Sc3CoC4 (Immm, orthorhombic), (001) plane strained biaxially by +4.5% by GGA-PBEsol → a 3.560 Å, cell length b 4.484 Å, c-axis length 11.55 Å, ρ_calc 4.356 g/cm³, mean NN distance 1.874 Å, shortest Co–neighbor distance in the first coordination shell 2.067 Å; vs lab value: Sc3CoC4 (Immm): a = 3.393, b = 4.369, c = 11.985 Å (293 K, diffraction, on the paper's own axes)
Li2CuTeS3I (Cm, monoclinic), (010) plane strained biaxially by +1% by GGA-PBE → a 8.873 Å, cell length b 7.586 Å, ρ_calc 3.612 g/cm³, mean NN distance 2.423 Å, shortest Li–neighbor distance in the first coordination shell 2.518 Å, longest Li–neighbour distance in the first coordination sphere 2.665 Å